{"compound": "Ag₃NO₃Se", "space_group": "R3c", "method": "DD-r²SCANH", "calculated maximum gap around the Fermi energy [eV]": 2.345, "calculated energy gap between occupied and unoccupied states [eV]": 2.345}
{"compound": "Al₂In₂ScN₅", "space_group": "Cm", "system": "neutral Sc antisite on the Al site (ScAl) (site 2 of 2), 30-atom cell", "method": "r2SCAN", "calculated maximum gap around the Fermi energy [eV]": 2.299, "calculated energy gap between occupied and unoccupied states [eV]": 2.299}
{"compound": "Pb2STe", "space_group": "P-1", "system": "neutral Pb vacancy (next to 3 S and 3 Te), 32-atom cell", "method": "mBEEF", "calculated maximum gap around the Fermi energy [eV]": 1.119, "calculated energy gap between occupied and unoccupied states [eV]": 0.000}
{"compound": "Pt₂Sn₃S₁₀", "space_group": "C2/m", "method": "GW (G₀W₀@r²SCAN)", "calculated maximum gap around the Fermi energy [eV]": 2.258, "calculated energy gap between occupied and unoccupied states [eV]": 2.258}
{"compound": "thortveitite-type indium disilicate", "system": "substitutional Ga on the In site (GaIn), 1 in 8", "method": "optB88-vdW", "calculated maximum gap around the Fermi energy [eV]": 2.964, "calculated energy gap between occupied and unoccupied states [eV]": 2.964}
{"compound": "NbScSr₂O₆", "space_group": "C2/m", "method": "HSE06", "calculated maximum gap around the Fermi energy [eV]": 4.549, "calculated energy gap between occupied and unoccupied states [eV]": 4.549}
{"compound": "chalcopyrite silver aluminum disulfide", "expt.": "band gap 3.13 eV (single crystal, room-temperature gap)", "method": "HISS", "calculated maximum gap around the Fermi energy [eV]": 3.780, "calculated energy gap between occupied and unoccupied states [eV]": 3.780}
{"compound": "Ga₃In₃S₂Se₄", "space_group": "P3m1", "system": "substitutional Cl on the Se site (ClSe) (site 1 of 4), 1 in 12", "method": "LDA", "remark": "doubtful", "calculated maximum gap around the Fermi energy [eV]": 0.211}
{"compound": "Sn₅Ge₃Si₆", "space_group": "P1", "system": "neutral Ge antisite on the Si site (GeSi) (next to 1 Ge and 3 Sn), 28-atom cell", "method": "r2SCAN", "calculated maximum gap around the Fermi energy [eV]": 0.224, "calculated energy gap between occupied and unoccupied states [eV]": 0.224}
{"compound": "monoclinic indium vanadate", "space_group": "C2/m", "system": "substitutional Tl on the In site (Tl_{In}) (site 1 of 2), 1 in 4", "method": "HSE06", "calculated maximum gap around the Fermi energy [eV]": 4.180, "calculated energy gap between occupied and unoccupied states [eV]": 4.180}
{"compound": "Cd₄MgS₂Se₃", "space_group": "Cm", "method": "r²SCAN+D4", "calculated maximum gap around the Fermi energy [eV]": 1.368, "calculated energy gap between occupied and unoccupied states [eV]": 1.368}
{"compound": "Sn₂Sb₂Se₅", "space_group": "P3̄m1", "system": "substitutional S on the Se site (SSe) (next to 3 Sb), 20% S", "method": "B3PW91", "calculated maximum gap around the Fermi energy [eV]": 0.992, "calculated energy gap between occupied and unoccupied states [eV]": 0.992}